{"compound": "orthorhombic C2Cl4N3As", "space_group": "Cmcm, no. 63", "method": "r²SCAN+D3(BJ)", "density [g/cm³]": 2.347, "mean distance to the nearest neighbour [Å]": 1.604, "lattice constant a [Å]": 7.140, "lattice constant b [Å]": 12.95, "lattice constant c [Å]": 8.653, "mean distance from the As site to its 2 nearest neighbours [Å]": 1.778}
{"compound": "Cd4Be3S6Se", "space_group": "R3m", "method": "HSE", "density [g/cm³]": 4.255, "mean distance to the nearest neighbour [Å]": 2.298, "lattice constant a [Å]": 3.842, "lattice constant c [Å]": 68.52, "mean distance from the Be site to its 4 nearest neighbours [Å]": 2.251}
{"compound": "orthorhombic YAl", "space_group": "Cmcm, no. 63", "method": "GGA-PBEsol", "density [g/cm³]": 4.042, "mean distance to the nearest neighbour [Å]": 2.885, "lattice constant a [Å]": 3.717, "lattice constant b [Å]": 11.57, "lattice constant c [Å]": 4.426, "mean distance from the Al site to its 9 nearest neighbours [Å]": 3.024, "experiment": "density 3.921 g/cm³ (X-ray density), a = 3.884, b = 11.522, c = 4.385 Å (on the paper's own axes)"}
{"compound": "tetragonal Fe2InSi", "space_group": "P4/mmm, no. 123", "method": "GGA-PBEsol", "density [g/cm³]": 8.366, "mean distance to the nearest neighbour [Å]": 2.463, "lattice constant a [Å]": 2.813, "lattice constant c [Å]": 6.385, "mean distance from the In site to its 14 nearest neighbours [Å]": 2.839}
{"compound": "monoclinic yttrium oxytungstate (Y2WO6)", "space_group": "C2/m, no. 12", "method": "GGA-PBEsol", "density [g/cm³]": 6.529, "mean distance to the nearest neighbour [Å]": 2.021, "lattice constant a [Å]": 15.80, "lattice constant b [Å]": 3.739, "lattice constant c [Å]": 8.133, "β of the conventional cell [°]": 104.4, "experiment": "Y2WO6 (P21/m): density 6630 kg/m³"}
{"compound": "trigonal PtCo2Pd", "space_group": "P3m1, no. 156", "method": "GGA-PBEsol", "density [g/cm³]": 13.52, "mean distance to the nearest neighbour [Å]": 2.503, "lattice constant a [Å]": 2.650, "lattice constant c [Å]": 8.468, "mean distance from the Pt site to its 12 nearest neighbours [Å]": 2.687}
{"compound": "SrMnAl3", "space_group": "Pm-3m", "method": "r²SCAN", "density [g/cm³]": 3.658, "mean distance to the nearest neighbour [Å]": 2.525, "lattice constant a [Å]": 4.664, "mean distance from the Al site to its 2 nearest neighbours [Å]": 2.332}
{"compound": "Co3PtN", "space_group": "P-4m2", "method": "GGA-PBEsol", "remark": "not the ground state", "density [g/cm³]": 12.28, "mean distance to the nearest neighbour [Å]": 2.018, "lattice constant a [Å]": 3.739, "lattice constant c [Å]": 3.733, "mean distance from the Co site to its 2 nearest neighbours [Å]": 1.869}
{"compound": "trigonal ordered Ba0.5Sr0.5HgP", "space_group": "P-3m1, no. 164", "method": "r²SCAN", "density [g/cm³]": 6.973, "mean distance to the nearest neighbour [Å]": 2.874, "lattice constant a [Å]": 4.469, "lattice constant c [Å]": 9.474, "mean distance from the Hg site to its 3 nearest neighbours [Å]": 2.670}
{"compound": "TiIr5", "space_group": "F-43m", "method": "r²SCAN", "density [g/cm³]": 18.06, "mean distance to the nearest neighbour [Å]": 2.677, "lattice constant a [Å]": 7.186, "mean distance from the Ir site to its first shell of neighbours [Å]": 2.729}
{"compound": "rhombohedral TiSn2Te6", "space_group": "R-3, no. 148", "system": "ordered R-3 structure with 33% unlike-atom pairs", "method": "r²SCAN+D3(BJ)", "density [g/cm³]": 6.378, "mean distance to the nearest neighbour [Å]": 2.878, "lattice constant a [Å]": 7.090, "lattice constant c [Å]": 37.71}
{"compound": "rhombohedral Cd2Mg5S4Se3", "space_group": "R3m, no. 160", "method": "r²SCAN", "density [g/cm³]": 3.391, "mean distance to the nearest neighbour [Å]": 2.507, "lattice constant a [Å]": 4.133, "lattice constant c [Å]": 70.67, "mean distance from the Cd site to its 4 nearest neighbours [Å]": 2.568}